Calculated properties

We ran hybrid DFT (HSE06) on Ag8Hg4CoGe3O16 (C2) and found that its calculated VBM–CBM gap is 1.2 eV.
We ran DFT (r2SCAN) on Ni3Te2 (P21/m) and found that its V/N is 17 Å^3/atom. Experimentally, it has a volume of 17.41 Å³/atom (diffraction).
When Li2SnTeO6 (P-31c) is calculated with DFT (r2SCAN), the V/N is 12 Å^3/atom. In the lab, Li2SnTeO6 (Pnn2) shows a volume of 10.89 Å³/atom (diffraction).
We ran DFT (LDA) on Cu2CdSnSe4 (I-42m) and found that its V/N is 23 Å^3/atom. When it is measured, the volume is 24.26 Å³/atom (diffraction).
When cubic perovskite RbCaH3 is calculated with r²SCAN+rVV10, the calculated density is 2.36 g/cm^3, the energy above the convex hull of competing phases is 13 meV atom⁻¹ and the cohesive energy is 2.53 eV atom⁻¹.
We ran hybrid DFT (HSE06) on MgCdSi2As4 (I-4) and found that its calculated minimum vertical gap between the valence and conduction bands is 1.90 eV and its calculated SOC-corrected band gap is 1.83 eV.
When an Au interstitial defect (Au_i) in In7AlSb8 (F-43m) is calculated with a hydrogen-like model (on r²SCAN+rVV10's band mass) (remark: a hydrogen-like estimate), the E_C − E_D is 0.00 eV and the ionization energy of the deepest defect level, measured from the nearer band edge is 0.00 eV.
When the (201) surface of Ca2SiS4 (Pnma) is calculated with DFT (r2SCAN), the specific surface energy is 0.6 J/m2.
When SrSe2S (P-421m) is calculated with hybrid DFT (HSE06), the calculated VBM–CBM gap is 2.0 eV.
We ran DFT (r2SCAN) on Cu3Mn(BrO3)6 (P-1) and found that its V/N is 14 Å^3/atom.
We ran DFT (r2SCAN) on D8m Mo5Si3 and found that its calculated density is 8.23 g/cm^3, its energy above the convex hull of competing phases is -28 meV atom⁻¹, its cohesive energy is 5.67 eV atom⁻¹ and its electronic density of states at the Fermi level N(E_F) is 0.50 per eV per atom. When it is measured, the density is 8.1 g/cm³ (tetragonal).
We ran r²SCAN+rVV10 on BiInO4 (P2/c) and found that its weighted surface energy of the Wulff shape is 1.21 J/m2, its percentage area of the main crystallographic form in the equilibrium habit is 27 %, its flatness of the equilibrium crystal shape is 1.05, its elongation of the Wulff polyhedron is 1.04, its Wulff shape sphericity Ψ is 0.93 and its energy of formation of a 5 nm nanocrystal is -1.243 eV atom⁻¹.
When Gd2PdAl3 (P21/m) is calculated with DFT (r2SCAN), the shear modulus G is 40 GPa and the E is 104 GPa.
We ran hybrid DFT (HSE06) on K2TeO4 (P21/c) and found that its calculated VBM–CBM gap is 4.7 eV.
We ran DFT (r2SCAN) on the Fe5Sn(31-1) surface (C2/m) and found that its work function φ is 3.9 eV.
When Ca16BiMo15O48 (P1) is calculated with r²SCAN+U, the calculated VBM–CBM gap is 0.8 eV.
We ran r²SCAN+U+rVV10 on Mg4NiO4(OH)2 (R-3m) and found that its V/N is 9 Å^3/atom.
When the MgNi2O4(001) surface (I41/amd) is calculated with DFT (r2SCAN) (remark: on (001), next to Ni and O), the H2 dissociation barrier relative to the adsorbed molecule at the r2SCAN level is 0.86 eV, the r2SCAN activation energy for H2 dissociation from the gas phase is 0.783 eV, the DFT-r2SCAN energy of side-by-side H2 dissociation products is 0.06 eV and the r2SCAN saddle-point energy for H2 dissociation is 0.78 eV.
When Al15RhGe16O48 (P312) is calculated with DFT (r2SCAN), the calculated density is 4.31 g/cm^3, the energy above the convex hull of competing phases is 61 meV atom⁻¹ and the cohesive energy is 5.60 eV atom⁻¹.
When the (01-11) surface of K3BiAs6Se12 (P-3) is calculated with DFT (r2SCAN), the specific surface energy is 0.2 J/m2.
When TbCoSc6I12 (R-3) is calculated with hybrid DFT (HSE06) (remark: 4f levels left out), the calculated VBM–CBM gap is 1.0 eV.
We ran the study of a defect (r²SCAN+rVV10, against HSE06's band edges) on a P interstitial defect (P_i) in Ca2Bi10O17 (P1) and found that its ΔE_f of the defect at midgap under optimal growth conditions for its formation is 3.54 eV and its energy to form the interstitial from its elemental reservoir at a mid-gap Fermi level is -1.64 eV.
When the V4W3(107) surface (I4/mmm) is calculated with DFT (r2SCAN), the work function φ is 4.9 eV.
When the K2SnSe3(101) surface (P-1) is calculated with DFT (r2SCAN), the ionization potential is 5.2 eV.
We ran r²SCAN+rVV10 on K2SnTe3 (Cmce) and found that its K_0 is 19 GPa.
We ran hybrid DFT (HSE06) on AgMg2GaTe4 (I-42m) and found that its enthalpy of formation is -0.7 eV atom⁻¹.
When the Zr8O3N2(0001) surface (R-3m) is calculated with DFT (r2SCAN), the specific surface energy is 1.6 J/m2.
We ran DFT-PBEsol on the Hf2TiN3(001) surface (I4/mmm) and found that its work function φ is 2.4 eV.
We ran a learned potential (on structures that it relaxed and DFT didn't) on Sc5As4Te (Immm) (ion: H, by: interstitial, directions: 1) and found that its MLIP migration barrier of interstitial H along the lowest-energy path is 0.33 eV.
When Pd3Pt4Al (I4/mmm) is calculated with r²SCAN+rVV10, the calculated density is 15.94 g/cm^3, the energy above the convex hull of competing phases is 3 meV atom⁻¹, the cohesive energy is 5.57 eV atom⁻¹ and the electronic density of states at the Fermi level N(E_F) is 1.08 per eV per atom.
When a Ga interstitial defect (Ga_i) in Ag2HgGeTe2Se2 (C2) is calculated with a hydrogen-like model (on r²SCAN+rVV10's band mass) (remark: a hydrogen-like estimate), the donor level below the CBM (HSE06) is 0.01 eV.
We ran r²SCAN+rVV10 on Ca2Ga2S5 (P-3m1) and found that its calculated density is 3.12 g/cm^3, its energy above the convex hull of competing phases is 96 meV atom⁻¹ and its cohesive energy is 4.37 eV atom⁻¹.